Q: What does SevenNet-l3i5 (machine-learned potential) give for LuSi2NbO8 in I-4m2, tetragonal?
A: The ΔHf is -2.89 eV atom⁻¹.

In the lab, AlF3 (R-3c) shows a volume of 10.90 Å³/atom (diffraction).
Task: estimate the WC result for AlF3 in R-3m, rhombohedral.
Answer: average volume per atom 11.9 Å³ per atom

Task: estimate the PBE+D4 result for a neutral vacant Te site (Va_Te) (site 4 of 5) in MgZn4Te5 in Cm, monoclinic (30 atoms/cell).
Answer: calculated widest gap in the density of states around EF 1.464 eV and calculated energy gap between occupied and unoccupied states 1.464 eV

Q: What does DFT-PBEsol give for Cu(111) surface (6.2 Å slab)?
A: The nearest-neighbor distance averaged over all atoms is 2.499 Å, the vertical distance between the film's topmost and bottommost nuclei is 4.061 Å and the shortest interatomic contact is 2.499 Å.

Q: What does DFT-PBE give for the (001) surface of SrCuO2 in Cmcm (6.0 Å film)?
A: The E_vac − EF is 3.43 eV.

Q: What does DFT-HSE06 give for gamma-SnF2(001) surface in P4_12_12, tetragonal (12.4 Å slab)?
A: The VBM depth below vacuum is 6.27 eV.

Q: What does r²SCAN+rVV10 give for a N atom occupying an O lattice site (N_O) in B4 MgO (N doping level: 2.78%)?
A: The total spin magnetic moment of the cell is 1 μ_B and the maximum site-projected spin moment is 0.613 μ_B.

Q: What does DFT-r2SCAN give for HfC(0001) surface in P6_3/mmc, hexagonal (7.0 Å slab)?
A: The calculated minimum vertical band gap is 1.094 eV.

Q: What does PBE+D3(BJ) give for a neutral Se vacancy (site 3 of 3) in Ga4Se3S in P3m1 (under -2.4% of biaxial strain in the (0001) plane, 32-atom cell, from the pure elements)?
A: The defect formation energy is 2.47 eV.

Task: estimate the DFT-PBE result for MgCd3Zn4Se8 in P3m1, trigonal.
Answer: calculated electronic band gap 0.88 eV

Task: estimate the rev-vdW-DF2 result for GeSiO4(010) surface in Cmmm, orthorhombic (9.3 Å slab).
Answer: electron affinity 5.93 eV

When AlSb (F-43m) is measured, the volume is 28.86 Å³/atom (diffraction).
Task: estimate the r²SCAN+D4 result for AlSb in R-3m, rhombohedral.
Answer: average volume per atom 23.4 Å³ per atom

Task: estimate the PBE+D3(BJ) result for a 2D slab of 1T-HfSe2 (2 ML).
Answer: electron affinity 5.02 eV

Task: estimate the PW91 result for Mg substituting for In in zinc-blende InAs in F-43m (25% Mg) (remark: doubtful).
Answer: total spin magnetic moment of the cell 0.344 μ_B and maximum site-projected spin moment 0.039 μ_B

Q: What does DFT-PBE give for zincblende SiGe in F-43m, cubic?
A: The average volume per atom is 22.1 Å³ per atom.

Q: What does HSE06@PBE give for the (100) surface of SnSi3 in P2/m (11.4 Å film, hydrogen-capped)?
A: The electron affinity is 3.61 eV.